Crystal, Space group, System, Functional, Remark, Result, measured
tetragonal Nb5Te4, "I4/m, no. 87", (110)-oriented surface, r2SCAN+rVV10, -, surface energy 0.6 J/m2, -
triclinic SrBi6V4O20, "P-1, no. 2", -, r2SCAN+U, -, energy of formation -2.1 eV/atom, -
orthorhombic Ca4GaSn3, "Pmm2, no. 25", -, DFT (PBEsol), -, shear modulus 27 GPa; Young's modulus 66 GPa, -
monoclinic ScTa3O9, "C2/c, no. 15", -, r2SCAN+rVV10, -, volume 16 Å³/atom, -
monoclinic LiSnSbSe3, "P2_1/c, no. 14", -, r2SCAN+rVV10, -, bulk modulus 28 GPa, -
α′-FeCo, -, -, r2SCAN+rVV10, -, volume 11 Å³/atom, volume = 11.66 Å³/atom (diffraction)
orthorhombic CaHo8Cu8Pb7, "Fmm2, no. 42", -, DFT (r2SCAN), 4f moments left out, net moment 0.0 μB/atom, -
tetragonal ordered BeSn0.5Si0.5P2, "I-4, no. 82", point defect Ag(i), "the study of a defect (r2SCAN, against HSE06's band edges)", -, "defect's formation energy in mid-gap, under the growth that favours it 2.75 eV; interstitial's formation energy in mid-gap, from its element 2.75 eV", -